orthorhombic Al1 Nb1 Ru1 (Amm2, orthorhombic); PET-MAD-S 1.6 (machine-learned potential); Voigt–Reuss–Hill shear modulus 72.24 GPa; E_Hill 191.6 GPa; isotropic Poisson ratio (VRH) 0.326; longitudinal wave velocity of the polycrystalline aggregate 5.945 km/s; shear sound speed (polycrystalline) 3.021 km/s; Debye temperature ΘD from the average sound velocity 404.7 K
monoclinic Ba5 C6 Y1 (C2/m, monoclinic); MACE-MPA-0 (machine-learned potential); atomic volume 24.6 Å^3/atom
cubic Cr4 In1 Ni1 Se8 (F-43m, cubic); PBEsol (remark: doubtful); unit-cell parameter a 10.42 Å; density ρ 5.952 g/cm3; mean nearest-neighbor separation 2.450 Å
cubic Ag1 Rh7 (Fm-3m, cubic); r²SCAN+rVV10; formation energy 0.15 eV per atom
CO2 (Pbcn), -2.25% biaxial strain in the (100) plane; r²SCAN+D3(BJ); CBM effective mass 0.71 m_0
CdZn2HgSe3Te (Cc); HSE06; density ρ 6.092 g/cm3; mean nearest-neighbor separation 2.553 Å; unit-cell parameter a 14.74 Å; length of lattice vector b 8.555 Å; c 8.546 Å; β angle of the conventional unit cell 125.1 degrees
monoclinic Ba1 Si1 Te3 (C2/m, monoclinic); r2SCAN; atomic volume 36.6 Å^3/atom
VRuCoPt (Pmmm); r2SCAN; shear sound speed (polycrystalline) 3.654 km/s; Debye temperature ΘD from the average sound velocity 515.6 K
monoclinic Cl3 O1 Sb1 (C2/m, monoclinic); MACE-MPA-0 (machine-learned potential) (remark: doubtful: it includes the strain energy of another functional's geometry); formation energy -0.88 eV per atom
wurtzite cadmium telluride (P63mc, hexagonal), shear strain of +3.6% between the [11-20] and [1-100] directions; DSH; calculated minimum direct energy gap 1.614 eV; vs measured: CdTe (P63mc): band gap 1.47 eV (film, UV-Vis absorption)
cubic Hf1 O6 Pb2 Ti1 (Fm-3m, cubic); r2SCAN; density ρ 9.373 g/cm3; mean nearest-neighbor separation 2.150 Å; unit-cell parameter a 8.052 Å
tetragonal Ni1 Ru3 (I4/mmm, tetragonal), 2 GPa; rMS-RPBEl; N(E) within ~0.2 eV of EF 1.297 states/eV per atom; mean magnitude of the group velocity on the Fermi surface 3.378 10⁵ m/s
MgZrSe2 (P63/mmc); SCAN; CBM effective mass 0.59 m_0
monoclinic Br2 O2 Pb3 (C2/m, monoclinic); r2SCAN (remark: doubtful); CBM effective mass 0.41 m_0
urea (CH4N2O) (P-421m), at 2 GPa; TASK; CBM effective mass 2.68 m_0
MgCoCuZn (Pmmm); LDA; N(E) within ~0.2 eV of EF 0.523 states/eV per atom; mean magnitude of the group velocity on the Fermi surface 3.512 10⁵ m/s
trigonal Pt2 Se10 Sn3 (P-3m1, trigonal), -1% biaxial strain parallel to (0001); rev-vdW-DF2; N(E) within ~0.4 eV of EF 0.171 states/eV per atom; energy relative to the unstrained structure 1.993 meV/atom; direction-averaged in-plane stress σip (positive for tension) -1.326 GPa
orthorhombic Br1 F3 Pd1 Tl2 (Amm2, orthorhombic), shear strain of +6.75% between the [001] and [100] directions; HSE06; CBM effective mass 0.84 m_0
orthorhombic Bi3 Fe1 O7 (C2221, orthorhombic); MACE-MPA-0 (machine-learned potential) (remark: not the ground state; without LO-TO splitting); highest Γ-point phonon frequency 471 cm⁻¹
triclinic C23H12F3NO6Te4 (P-1, triclinic); DSH; calculated minimum direct energy gap 2.220 eV
orthorhombic Co1 Ir2 W1 (Amm2, orthorhombic); r2SCAN; density ρ 18.90 g/cm3; mean nearest-neighbor separation 2.639 Å; unit-cell parameter a 4.321 Å; length of lattice vector b 5.441 Å; c 9.376 Å; shortest interatomic distance involving W 2.635 Å
orthorhombic Br1 Cl1 O2 Tl2 (Pmm2, orthorhombic); MACE-MPA-0+D3(BJ) (machine-learned potential); formation energy -0.89 eV per atom
trigonal C1 Cu1 S2 Ta2 (P3m1, trigonal); HSE06; C33 296.1 GPa; C44 60.25 GPa; isotropic Poisson ratio (VRH) 0.289; longitudinal wave velocity of the polycrystalline aggregate 5.331 km/s; shear sound speed (polycrystalline) 2.902 km/s; Debye temperature ΘD from the average sound velocity 394.4 K
coesite (silica); PBEsol; CBM effective mass 0.47 m_0; vs measured: SiO2 (amorphous): electron mass 0.5 m_e (film, tunnelling effective mass, thermally grown thin oxide, Fowler-Nordheim tunnelling)